r2SCAN meta-GGA run on cubic Li2S in Pn-3m finished: cell volume per atom = 24 Å³/atom; vs experiment: Li2S (Fm-3m): volume 15.62 Å³/atom (diffraction)
PET-OMat-S (machine-learned potential) run on hexagonal InAlO3 in P6_3/mmc, +1% uniaxial strain along [0001] finished: cell volume per atom = 11 Å³/atom
DFT (PBE) run on In5GaAs6 in Cm, +1.2% biaxial strain in the (001) plane finished: cell volume per atom = 29 Å³/atom
DFT (PBE) run on B31 NiSi finished: cell volume per atom = 12 Å³/atom; vs experiment: volume 12.09 Å³/atom (diffraction)
DFT (PBEsol) run on orthorhombic Ag3Sb in Pmm2, +1% biaxial strain in the (001) plane finished: cell volume per atom = 19 Å³/atom; vs experiment: unstrained Ag3Sb (Pmm2): volume 18.93 Å³/atom (diffraction)
DFT (PBEsol) run on monoclinic Cu2InGaO4 in C2/m, +1% uniaxial strain along [001] finished: cell volume per atom = 12 Å³/atom
DFT (PBEsol) run on hexagonal Ni2Ge in P6_3/mmc finished: cell volume per atom = 11 Å³/atom
r2SCAN meta-GGA run on hexagonal ordered Sn0.5Ge0.5 in P6_3mc finished: cell volume per atom = 29 Å³/atom
r2SCAN meta-GGA run on orthorhombic Sr2HfTiO6 in Pmm2, -1.5% biaxial strain in the (010) plane finished: cell volume per atom = 13 Å³/atom
WC run on Hg2STe in P3m1 finished: cell volume per atom = 30 Å³/atom
r2SCAN meta-GGA run on columbite TiO2 finished: cell volume per atom = 10 Å³/atom; vs experiment: TiO2 (P42/mnm): volume 10.41 Å³/atom (diffraction)
rev-vdW-DF2 run on monoclinic Mo3VSe4Te4 in Cm, -0.5% uniaxial strain along [100] finished: cell volume per atom = 23 Å³/atom
PET-OMat-S (machine-learned potential) run on trigonal In4Al2As3Sb3 in P3m1, -1.6% uniaxial strain along [11-20] finished: cell volume per atom = 31 Å³/atom
MACE-MPA-0 (machine-learned potential) run on tetragonal WMoGe2Si2 in P4/mmm finished: cell volume per atom = 15 Å³/atom
DFT-LDA run on In2GaAs3 in P3m1 finished: cell volume per atom = 26 Å³/atom
DFT (PBEsol) run on tetragonal Ag2BC2 in I4/mmm finished: cell volume per atom = 12 Å³/atom